Computed values

| formula | space group | system | theory | remark | result | experimental value |
|---|---|---|---|---|---|---|
| rhombohedral SrSb2SnO6 | No. 146 | +4.5% uniaxial strain parallel to [0001] | evGW@r²SCAN | - | computed band-gap energy 5.43 eV | - |
| monoclinic ordered AgGaS0.5Te1.5 | No. 5 | under an applied pressure of 4.5 GPa | PET-MAD-S 1.6 (machine-learned potential) | without LO-TO splitting | highest optical phonon frequency at Γ 347 cm^-1 | - |
| orthorhombic In2Ag3NiAu2 | No. 21 | - | SevenNet-0 (machine-learned potential) | - | volume per atom 18.0 Å^3/atom | - |
| monoclinic SnCdAsSb | No. 9 | - | SevenNet-0 (machine-learned potential) | - | Hill shear modulus 9.45 GPa; Young's modulus (Voigt–Reuss–Hill average) 26.23 GPa; Poisson's ratio (Voigt–Reuss–Hill average) 0.388; longitudinal wave velocity of the polycrystalline aggregate 3.082 km/s; polycrystalline transverse sound velocity 1.317 km/s; Debye temperature (elastic) 138.7 K | - |
| rhombohedral B4N2PAs | No. 160 | - | DFT-PBEsol | - | ΔH_f -0.18 eV atom⁻¹ | - |
| orthorhombic AgNiSr2Si6 | No. 38 | - | hybrid DFT (HSE06) | - | computed band-gap energy 0.00 eV | - |
| trigonal V2TaSiC4 | No. 156 | biaxially strained by +1% in the (10-10) plane | HISS | - | computed band-gap energy 0.00 eV | - |
| cubic ordered Mn3In0.5Ga0.5C | No. 225 | -1% uniaxial strain parallel to [001] | HISS | - | volume per atom 14.9 Å^3/atom | - |
| triclinic ordered ZnAl0.75Ga0.25AsO | No. 1 | - | DFT (r2SCAN) | - | average electron effective mass 0.15 m_e | - |
| trigonal Al4In2N3Sb3 | No. 156 | - | r²SCAN-L | - | DOS near E_F (about ±0.4 eV) 0.187 states/eV per atom | - |
| rhombohedral Mo3MnS8 | No. 166 | - | rVV10 | - | volume per atom 18.7 Å^3/atom | - |
| BeHg4Se5 | I-4 | - | HISS | - | computed band-gap energy 0.91 eV | - |
| Be2CdZn2S5 | R3m | - | M06-SX | - | computed minimum direct energy gap 3.411 eV | - |
| InGa2BP4 | R3m | - | DFT-PBEsol | - | computed minimum direct energy gap 0.240 eV | - |
| orthorhombic ordered Ge0.5Si0.5O2 | No. 65 | biaxially strained by -1% in the (001) plane | PET-MAD-S 1.6 (machine-learned potential) | - | strain energy per atom 2.495 meV per atom; average in-plane stress (σ_xx + σ_yy)/2 (tensile > 0) -4.794 GPa | - |
| tetragonal InNi6W | No. 123 | - | PET-OMat-S (machine-learned potential) | - | volume per atom 12.4 Å^3/atom | - |
| hexagonal La2TeSeH2 | No. 187 | - | DFT (r2SCAN) | - | volume per atom 21.5 Å^3/atom | - |
| GaPO4 | C2221 | - | vdW-DF | - | volume per atom 13.9 Å^3/atom | volume 13.89 Å³/atom (diffraction) |
| orthorhombic Ti3NbSi2Ge2 | No. 47 | - | hybrid DFT (HSE06) | doubtful: it includes the strain energy of another functional's geometry | ΔH_f -0.49 eV atom⁻¹ | - |
| CsCa4As3 | P4/mmm | - | PET-OMAD-S (machine-learned potential) | without LO-TO splitting | highest optical phonon frequency at Γ 238 cm^-1 | - |
| Sc2AlN3 | P-3m1 | -0.5% biaxial strain in the (0001) plane | PBEsol on HSE06 bands+SOC | - | directionally averaged electron mobility at 300 K 699.0 cm² V⁻¹ s⁻¹; 300 K electron mobility averaged within the strain plane 707.9 cm² V⁻¹ s⁻¹; electron mobility perpendicular to the strained plane at 300 K 681.1 cm² V⁻¹ s⁻¹; isotropically averaged hole mobility (T = 300 K) 452.5 cm² V⁻¹ s⁻¹; μ_p (∥ strained plane, avg., 300 K) 296.4 cm² V⁻¹ s⁻¹; mobility of holes along the normal to the strained plane at T = 300 K 764.7 cm² V⁻¹ s⁻¹ | - |
| trigonal LuKSe2 | No. 164 | - | hybrid DFT (HSE06) | - | volume per atom 28.6 Å^3/atom | - |
| cubic GaFe7 | No. 225 | - | DFT-PBEsol | doubtful: the cell isn't fully relaxed | C44 109.4 GPa; max. atomic spin moment m_s 1.939 Bohr magnetons; Poisson's ratio (Voigt–Reuss–Hill average) 0.179; longitudinal wave velocity of the polycrystalline aggregate 4.379 km/s; polycrystalline transverse sound velocity 2.739 km/s; Debye temperature (elastic) 405.4 K | - |
| orthorhombic AgPdSrBa | No. 38 | +2% biaxial strain in (001), no Poisson relaxation | DFT (r2SCAN) | - | lowest zone-center optical phonon frequency (negative if imaginary) 57.90 cm^-1 | - |